Computed values

Formula & Symmetry & Case & Functional & Result & expt. \\
\hline
ThTe$_2$Br$_2$ & C2/m, no. 12 & - & r²SCAN+rVV10 & net moment 0.00 μB/atom & - \\
Zr3Co & Cmcm & (010) surface & r2SCAN & surface energy 1.49 J/m2 & - \\
Fe$_6$Ge$_2$B & P-62m, no. 189 & - & r2SCAN & shear modulus 86 GPa; Young's modulus 222 GPa & - \\
Li2BaSiTe4 & I-42m & - & AFQMC on cohesion (against r²SCAN+rVV10) & correction by AFQMC to the cohesive energy -0.10 eV per atom & - \\
C$_{16}$H$_{15}$N$_3$ & P-1, no. 2 & - & G0W0 from r²SCAN & calculated excess of the least direct gap over the band gap by G0W0, before the exciton 0.00 eV & - \\
Sr$_2$BiIrO$_6$ & R-3, no. 148 & - & r2SCAN & energy of formation -1.89 eV/atom & - \\
half-Heusler ScPdBi & - & - & SCAN & calculated least direct gap 0.40 eV & - \\
CaNi$_3$Al$_2$ & P6/mmm, no. 191 & - & r²SCAN+rVV10 & density 5.07 g/cm³; energy above competing phases 16 meV/atom; cohesive energy 4.53 eV/atom; states at Fermi level 0.41 per eV per atom & - \\
CaAs$_2$ & Pna2$_1$, no. 33 & - & HSE06 & calculated least direct gap 1.63 eV & - \\
FeB$_2$ & Pnma, no. 62 & - & r2SCAN & volume 7.1 Å³/atom & FeB2 (P6/mmm): volume = 8.12 Å³/atom (diffraction) \\
SrGa$_4$Se$_7$ & Pmn2$_1$, no. 31 & - & G0W0 from r²SCAN & calculated excess of the least direct gap over the band gap by G0W0, before the exciton 0.01 eV & - \\
Zn2SiTe4 & I-42m & - & G0W0 from r²SCAN (with r²SCAN's spin-orbit coupling added) & calculated least direct gap by G0W0 with spin-orbit coupling 2.61 eV; calculated excess of the least direct gap over the band gap by G0W0 with spin-orbit coupling 0.53 eV & - \\
NaMnIO$_6$ & P312, no. 149 & - & r²SCAN+U & density 4.46 g/cm³; energy above competing phases -39 meV/atom & - \\
CuAl$_8$ & I4/mmm, no. 139 & - & r2SCAN & energy of formation -0.04 eV/atom & - \\
V$_3$MoO$_6$ & R-3, no. 148 & - & r²SCAN+U & net moment 0.00 μB/atom & - \\
Th2NiC2 & I4/mmm & - & r2SCAN & energy of formation -0.46 eV/atom & - \\